{"compound": "cubic Rh2ZnSi", "space_group": "No. 225", "method": "r2SCAN", "nearest neighbours (Rh–Si) [Å]": 2.55, "nearest neighbours (Rh–Zn) [Å]": 2.55}
{"compound": "tetragonal CoRh2Ir9", "space_group": "No. 123", "method": "r2SCAN", "remark": "metallic, and in good metals electrons carry most of the heat", "bulk over shear modulus": 1.65, "longitudinal sound speed [km/s]": 5.58, "transverse sound speed [km/s]": 3.23, "mean sound speed [km/s]": 3.59, "Debye temperature [K]": 444, "minimum lattice thermal conductivity [W/(m K)]": 1.2}
{"compound": "triclinic C16H22N4NiO10S2", "space_group": "No. 2", "method": "r2SCAN+rVV10", "mean Bader charge (N) [e]": -1.33, "mean Bader charge (H) [e]": 0.33, "mean Bader charge (Ni) [e]": 1.34, "mean Bader charge (C) [e]": 0.20, "mean Bader charge (O) [e]": -1.34, "mean Bader charge (S) [e]": 3.39}
{"compound": "orthorhombic Fe6RhPt5", "space_group": "No. 71", "method": "r2SCAN", "site moments (Rh) [μB]": 0.80}
{"compound": "orthorhombic BaLa2Te4", "space_group": "No. 62", "method": "r2SCAN+rVV10 shifted to the HSE06 gap", "refractive index at long wavelengths": 2.78, "electronic permittivity": 7.74, "refractive index at 589 nm": 3.31, "birefringence at long wavelengths": 0.024, "birefringence at 589 nm": 0.147, "onset of direct absorption at 1 per μm [eV]": 2.05}
{"compound": "rhombohedral LiBa3SbO6", "space_group": "No. 167", "method": "r2SCAN", "electron effective mass [electron masses]": 0.48}
{"compound": "Y3MnPd12", "space_group": "P4/mmm", "method": "r2SCAN", "states at the Fermi level per eV per atom of its element (Y 4d)": 0.41, "states at the Fermi level per eV per atom of its element (Mn 3d)": 0.27, "states at the Fermi level per eV per atom of its element (Pd 4d)": 0.43}
{"compound": "tetragonal BaRuZn2Ga", "space_group": "No. 123", "method": "r2SCAN", "mean Bader basin volume (Ba) [Å³]": 27.3, "mean Bader basin volume (Ru) [Å³]": 23.1, "mean Bader basin volume (Zn) [Å³]": 21.0, "mean Bader basin volume (Ga) [Å³]": 22.5}
{"compound": "Sr6IrCu", "space_group": "C2/m", "method": "r2SCAN+rVV10", "absorption of a small sphere in water (400 to 700 nm) [μm²/μm³]": 44, "absorption of a small sphere in water (700 to 1350 nm) [μm²/μm³]": 8.3}
{"compound": "tetragonal NpFe2Si2", "space_group": "No. 139", "method": "r2SCAN", "absorption of a small sphere in water (400 to 700 nm) [μm²/μm³]": 17, "absorption of a small sphere in water (700 to 1350 nm) [μm²/μm³]": 5.5}
{"compound": "tetragonal SrNi4In6", "space_group": "No. 121", "method": "r2SCAN", "unscreened plasma energy of free electrons [eV]": 1.96, "least unscreened plasma energy over polarisations [eV]": 1.85, "lowest plasmon [eV]": 11.91, "sunlight absorbed by an opaque piece [%]": 43, "daylight through a 10 nm film [%]": 17, "width of hyperbolic range [eV]": 0.00}
{"compound": "tetragonal NbAu2", "space_group": "No. 139", "experiment": "NbAu2 (P6/mmm): volume 16.89 Å³/atom (diffraction)", "method": "r2SCAN", "volume [Å³ per atom]": 17}
{"compound": "monoclinic ZrCu3Si2", "space_group": "No. 12", "method": "r2SCAN", "permittivity at 633 nm (ε1)": 5.2, "permittivity at 633 nm (ε2)": 19}
{"compound": "tetragonal Y2Pt4CuGe3", "space_group": "No. 115", "method": "r2SCAN", "electrons per atom (filled shells, Ge 4s)": 1.4, "band centre from the Fermi level (filled shells, Ge 4s) [eV]": -9.66, "electrons per atom (filled shells, Ge 4p)": 3.0, "band centre from the Fermi level (filled shells, Ge 4p) [eV]": -4.13}
{"compound": "orthorhombic KB3N2H12", "space_group": "No. 63", "method": "r2SCAN shifted to the HSE06 gap", "refractive index at long wavelengths": 1.51, "electronic permittivity": 2.27, "refractive index at 589 nm": 1.52, "birefringence at long wavelengths": 0.003, "birefringence at 589 nm": 0.003, "Abbe number": 55}
{"compound": "orthorhombic Cs2ScGaSe4", "space_group": "No. 70", "method": "r2SCAN+rVV10", "electrons per atom (filled shells, Se 4p)": 4.8, "band centre from the valence band top (filled shells, Se 4p) [eV]": -1.44}